CaCu5-type YFe5 (P6/mmm): calculated and measured properties

Lattice constant a
- lab: 4.87 Å (diffraction)
- calculated, r²SCAN: 5.135 Å

Volume
- lab: 13.90 Å³/atom (diffraction)
- calculated, r²SCAN: 14.94 Å³/atom

Lattice constant c
- lab: 4.06 Å (diffraction)
- calculated, r²SCAN: 3.928 Å